crystal; symmetry; case; method; result; measured
PdAuSb4; P4/mmm; -; PET-OMat-S (machine-learned potential); "VRH shear modulus G 11.13 GPa; Young's modulus E in the Hill approximation 31.83 GPa; elastic modulus C11 92.01 GPa; elastic modulus C12 71.88 GPa; elastic modulus C13 61.50 GPa; elastic modulus C33 102.0 GPa"; -
ScInS2; P6_3/mmc; -; PET-OMAD-S (machine-learned potential); "elastic modulus C44 28.33 GPa; polycrystalline Poisson's ratio ν (Hill average) 0.257; longitudinal wave speed cL in a polycrystal 4.650 km s⁻¹; shear sound speed (polycrystalline) 2.661 km s⁻¹; Debye temperature from elastic wave velocities 316.9 K"; -
Ir7Al; I4/mmm; -; SevenNet-l3i5 (machine-learned potential); ΔEf -0.23 eV atom⁻¹; -
LaCrGe3; P6_3/mmc; -; PBE; max. atomic spin moment ms 1.530 Bohr magnetons; ordered moment 1.25 μB (hexagonal BaNiO3-type, for Cr)
Nb3Mo3PbGe; R3; +1% uniaxial strain along [0001]; PET-OMat-S (machine-learned potential); "elastic strain energy 0.900 meV per atom; σ_uniaxial (tensile > 0) 1.718 GPa"; -
C7H7ClO4; P-1; +4.5% biaxial strain in the (010) plane, other dimensions held; r²SCAN+D3(BJ); hole effective mass (harmonic mean over directions) 6.481 m_e; -
BaCaAl4Se4Te4; C222; -; PBEsol; average volume per atom 29.6 Å3/atom; -
Zr4N2O5; I4cm; -2% biaxial strain in the (110) plane; PBEsol; static k value 24.9; -
BeZn3Te4; I-42m; -; PBEsol; bulk modulus 53 GPa; -
HfTe2I2; P-1; -; PET-MAD-S 1.6+D3(BJ) (machine-learned potential); average volume per atom 34.8 Å3/atom; -
MgCd2Ni2O5; Cm; -; r²SCAN; magnetization M 0.20 μ_B/atom; -
LuAlSi2; P-3m1; -; PBEsol; average volume per atom 18.3 Å3/atom; -